First-principles data

- NaLi$_{4}$F$_{5}$ (space group C2/m): r²SCAN D$_{calc}$ 2.73 g/cm3, decomposition energy ΔE$_{d}$ (compound minus competing phases) 33 meV per atom, cohesive energy 4.27 eV/atom
- gamma-CuBr (space group F-43m), compare: mixture: BEEF-vdW (remark: relaxed again to a volume 11% larger than its try's) formation energy calculated with the BEEF-vdW functional -0.274 eV/atom, standard deviation σ$_{BEEF}$ of the formation energy E$_{f}$ 0.137 eV/atom, ensemble error estimate for the energy with respect to the mixture of competing phases 58 meV per atom, ensemble fraction with E < E(competing-phase mixture) 23 %; vs observed: formation enthalpy -104.6 kJ/mol (sphalerite)
- Li$_{2}$MoSn$_{6}$ (space group I4/m): r²SCAN cell volume per atom 21.9 A^3/atom
- MgH2 (space group Pnma): r²SCAN cell volume per atom 8.2 A^3/atom; vs observed: MgH2 (P42/mnm): volume 10.27 Å³/atom (diffraction)
- SrCoScO$_{5}$ (space group C2/c): r²SCAN+U cell volume per atom 14.2 A^3/atom
- AlVMo$_{2}$O$_{6}$ (space group R32): r²SCAN magnetic moment 0.00 μB/atom
- Pt$_{5}$GaSb$_{2}$ (space group Pbam), non-spin-polarized: PBE D$_{calc}$ 14.67 g/cm3, cohesive energy 4.74 eV/atom, N(E$_{F}$) 0.37 per eV per atom
- Ta$_{4}$As$_{3}$Te (space group P$\bar{6}$m2): r²SCAN magnetic moment 0.00 μB/atom
- MgMn3Te4 (space group I-42m): r²SCAN+rVV10 D$_{calc}$ 4.87 g/cm3, decomposition energy ΔE$_{d}$ (compound minus competing phases) 52 meV per atom, cohesive energy 3.41 eV/atom
- HfSnCl$_{6}$ (space group P$\bar{3}$1c): r²SCAN+rVV10 formation energy per atom -1.79 eV/atom
- AgAlCl$_{5}$ (space group C2/m): r²SCAN+rVV10 maximum atomic magnetic moment μ$_{max}$ 0.37 μB, magnetisation μ$_{0M}$ 0.00 T, energy change from FM to the most stable non-FM ordering -7 meV per magnetic atom
- NaCuFe2O4 (space group P21): r²SCAN D$_{calc}$ 3.87 g/cm3, decomposition energy ΔE$_{d}$ (compound minus competing phases) 75 meV per atom, cohesive energy 4.65 eV/atom
- CrTiO$_{3}$ (space group Cc): r²SCAN+U cell volume per atom 10.3 A^3/atom
- GdYNi4 (space group F-43m): r²SCAN magnetic moment 1.17 μB/atom
- Tl2Ba2Se3 (space group R-3m): r²SCAN+rVV10 shear modulus of elasticity 13 GPa, Young's modulus 33 GPa
- Cr$_{3}$MnB$_{2}$ (space group Fdd2): r²SCAN maximum atomic magnetic moment μ$_{max}$ 2.15 μB, magnetisation μ$_{0M}$ 0.29 T, magnitude of the spin polarisation P at the Fermi energy 7 %
- Cr2O3 (space group R-3): r²SCAN+U magnetic moment 1.20 μB/atom
- Mn$_{3}$Cu$_{3}$GeAs$_{2}$ (space group P$\bar{6}$2m): r²SCAN D$_{calc}$ 7.20 g/cm3, cohesive energy 3.64 eV/atom, N(E$_{F}$) 0.29 per eV per atom
- α-PrB$_{3}$O$_{6}$: r²SCAN+rVV10 formation energy per atom -2.99 eV/atom
- Cu3SnS4 (space group I-42m): LDA D$_{calc}$ 5.00 g/cm3, N(E$_{F}$) 0.42 per eV per atom; vs observed: density 4.56 g/cm³ (kuramite, calculated from cell, X-ray)
- Na3LiRe4O16 (space group P-43m): HSE06 cell volume per atom 30.4 A^3/atom
- KPd2O3 (space group R-3m): r²SCAN magnetic moment 0.00 μB/atom
- Li5Ni3Ga4 (space group P-3m1): r²SCAN formation energy per atom -0.33 eV/atom
- AuTa5AsN3 (space group P3m1): r²SCAN D$_{calc}$ 15.23 g/cm3, decomposition energy ΔE$_{d}$ (compound minus competing phases) 314 meV per atom, cohesive energy 6.71 eV/atom, N(E$_{F}$) 0.40 per eV per atom